First-principles data

HSE06 hybrid DFT predicts that BaYPt₂P₂(112̄0) (No. 164) (10.3 Å thin film) has a work function φ of 3.59 eV.
HSE12 gives AgZnGaTe₃(010) (No. 8) (4.3 Å thin film) an EA of 3.03 eV.
HSE06 hybrid DFT gives Pb₅Sn₂S₅Se₂ (No. 8) an a-axis lattice constant of 7.325 Å, a unit cell dimension b of 4.229 Å and a c-axis length of 24.31 Å.
r2SCAN meta-GGA gives a Nb_W center in WN₂ (No. 227) (site fraction 1/8) (remark: doubtful) a total magnetization of the cell of 0.184 Bohr magnetons and a largest local spin magnetic moment μ_spin of 0.019 Bohr magnetons.
r2SCAN meta-GGA predicts that a Clᵢ[0] center in RbBeCl₃ (No. 12) (30-atom supercell) has a total magnetization of the cell of 1 Bohr magnetons and a largest local spin magnetic moment μ_spin of 0.357 Bohr magnetons.
DFT (PBEsol) predicts that Pt₃Ni₇ (No. 12) has a net magnetization of 0.56 μ_B/atom.
r2SCAN meta-GGA predicts that a F_O center (site 2 of 2) in a sheet of ScOI (site fraction 1/8) has an a-axis lattice constant of 3.880 Å, a unit cell dimension b of 7.263 Å, a vertical distance between the top and bottom atoms of 6.439 Å, a ⟨dNN⟩ (dopant site, 4-fold coordination) of 2.237 Å and an areal strain based on area per atom of 0.834 %.
GAM gives the (001) surface of ScTi3 (Pmmn) (10.4 Å film) (remark: doubtful: it includes the strain energy of another functional's geometry) a surface formation energy of 2.07 J/m2.
DFT-LDA predicts that a v_S[0] center (site 1 of 2) in TiMo₃S₂Se₆ (No. 156) (48-atom host supercell, chemical potentials taken from the elemental phases) (remark: doubtful: it includes the strain energy of another functional's geometry) has an E_f of 3.76 eV.
r2SCAN+SOC gives a Ti_Hf center in YHfB₄ (No. 164) (site fraction 1/9) an average DOS within approximately ±0.4 eV of the Fermi level of 0.219 states/eV per atom.
vdW-DF2 gives an In_Tl center in SrTl₂O₂ (No. 166) (site fraction 1/14) a computed maximum gap around the Fermi energy of 1.256 eV and a computed highest occupied to lowest unoccupied eigenvalue gap of 1.256 eV.
r2SCAN meta-GGA gives MnNi₂Al₃(110) (No. 123) (5.9 Å thin film) (remark: doubtful: it includes the strain energy of another functional's geometry) a surface formation energy of 1.75 J/m2.
HISS gives Sr₂NiCu(112̄0) (No. 160) (4.2 Å thin film) an average DOS within approximately ±0.2 eV of the Fermi level of 0.617 states/eV per atom.
DFT (PBEsol) gives the (100) surface of La3Co (Pnma) (6.9 Å film) a computed Eg of 0.00 eV. Experimentally, bulk La3Co (Pnma) has a band gap of 0 eV (a metal, no gap).
EAM (force field) gives Ta₂WAu (No. 40) a bulk modulus K of 223 GPa.
r2SCAN meta-GGA gives ordered Mg₀.₄Cd₀.₆Te (No. 5) a shortest interatomic contact of 2.792 Å.
PET-OMat-S (machine-learned potential) predicts that Ce₃YRh₄P₄ (No. 5) has an average volume per atom of 19.2 Å³/atom.
r2SCAN meta-GGA gives a v_In[0] center (site 2 of 2) in Sc₄In₂AlN₇ (No. 8) (42-atom host supercell, chemical potentials taken from the elemental phases) an E_f of 5.19 eV.
HSE06 hybrid DFT gives a neutral K-on-Rb antisite (site 2 of 2) in Rb4KI5 (Immm) (30-atom cell, from the pure elements) an E_f of 0.05 eV.
r2SCAN meta-GGA gives a Ge_Si center in TiNb₂Si₂ (No. 127) (site fraction 1/12) an a-axis lattice constant of 6.676 Å, a c-axis length of 3.500 Å, a ⟨dNN⟩ (dopant site, 9-fold coordination) of 2.637 Å and a volumetric strain based on volume per atom of 0.467 %.
PBEsol+DMFT predicts that V₄AlSe₈ (No. 216) has a largest paramagnetic-state d-shell local moment at long times of 1.059 Bohr magnetons and a maximum short-time (τ = 0) d-shell moment of 2.087 Bohr magnetons.
GAM predicts that a neutral Si-on-C antisite in Ge5Si2C (Cm) (32-atom cell, from the pure elements) (remark: doubtful: it includes the strain energy of another functional's geometry) has an E_f of -1.68 eV.
PET-MAD-S 1.6 (machine-learned potential) predicts that TiV₃(100) (No. 129) (8.9 Å thin film) has a surface formation energy of 2.45 J/m2.
DFT (PBEsol) predicts that a Pb_In center (site 1 of 4) in In₄Ga₄P₇As (No. 8) (site fraction 1/12) (remark: doubtful) has an energy of substitution of 1.54 eV.
MACE-MPA-0 (machine-learned potential) predicts that CsHgTlCl₆(112̄0) (No. 149) (3.4 Å thin film) has a surface formation energy of 0.03 J/m2.
r2SCAN+SOC predicts that a v_Sc[0] center in CaScSb (No. 129) (24-atom host supercell, chemical potentials taken from the elemental phases) (remark: doubtful: it includes the strain energy of another functional's geometry) has an E_f of 1.09 eV.
r2SCAN+rVV10 predicts that Pb substituting for Ti in SrTiF5 (C2/c) (1 in 4) has a computed maximum gap around the Fermi energy of 2.459 eV and a computed highest occupied to lowest unoccupied eigenvalue gap of 0.000 eV.
PET-OMat-S (machine-learned potential) gives an Ag_Ir center (next to 7 Ir and 5 Ti) in TiIr₂ (No. 12) (site fraction 1/24) an energy of substitution of 1.64 eV.
PET-MAD-S 1.6 (machine-learned potential) gives RbK₃ZnP₂ (No. 160) a ΔEf of -0.53 eV atom⁻¹.
r2SCAN+rVV10 gives MnGa2SbO8 (Cmmm) a spin polarization around the Fermi energy of 74.05 % and a largest local spin magnetic moment μ_spin of 2.413 Bohr magnetons.
BLYP gives Sr₂Ag₂ZrSe₅ (No. 12) (remark: doubtful: it includes the strain energy of another functional's geometry) a ΔEf of -1.34 eV atom⁻¹.
r2SCAN+rVV10 gives NiIn₂ (No. 70) an average volume per atom of 18.0 Å³/atom.